According to DFT-LDA, an isolated sheet of Sb2SSeTe (in-plane ε_xx = ε_yy = +1.5%) has an energy difference ΔE with respect to the unstrained lattice of 3.280 meV/atom and an average in-plane stress σ$_{2D}$ (+ tensile, − compressive) of 1.367 N/m.
At the r2SCAN meta-GGA level, B-ditantalum pentoxide (-1.2% biaxial strain parallel to (001)) shows a unit-cell edge length a of 12.69 Å, a length of lattice vector b of 4.814 Å, a cell parameter along the c axis of 5.594 Å, a theoretical density of 8.842 g/cc, an average nearest-neighbour interatomic distance of 1.890 Å and a minimum first-shell coordination distance d$_{min}$ of Ta of 1.841 Å. As measured, Ta2O5 (C2/c) has a = 12.785, b = 4.854, c = 5.528 Å (X-ray powder diffraction, on the paper's own axes). As measured, unstrained Ta2O5 (phase not stated) has a density of 8.2 g/cm³ (printed as specific gravity).
According to PBE+D3(BJ), rhombohedral tetraaluminium tricarbide (R$\bar{3}$m, rhombohedral) (+3% strain applied along the [0001] axis) has an energy difference ΔE with respect to the unstrained lattice of 11.37 meV/atom and a stress along the uniaxial loading direction (positive for tension) of 10.07 GPa.
At the MACE-MPA-0 (machine-learned potential) level, Cd$_2$Sn$_2$S$_3$Se (Cm, monoclinic) (P = 4 GPa) shows a V/N of 22 A^3/atom.
At the DFT (PBEsol) level, lanthanum nickel phosphide (LaNi$_2$P$_2$) (I4/mmm, tetragonal) shows a heat of formation of -1.1 eV per atom.
According to r2SCAN+D3(BJ), W$_3$MoSe$_2$Te$_6$ (Pm, monoclinic) (-4.5% biaxial strain parallel to (001)) has a near-Fermi-level density of states (DOS, window half-width ≈ 0.4 eV) of 0.252 states/eV per atom, an energy difference ΔE with respect to the unstrained lattice of 64.99 meV/atom and a mean in-plane normal stress in the tension-positive convention of -9.988 GPa.
At the DFT (PBE) level, ZrMoCN (R3m, rhombohedral) shows a heat of formation of -0.7 eV per atom.
According to optB88-vdW, A15 Nb3Ge (Pm-3n) has a near-Fermi-level density of states (DOS, window half-width ≈ 0.2 eV) of 1.389 states/eV per atom.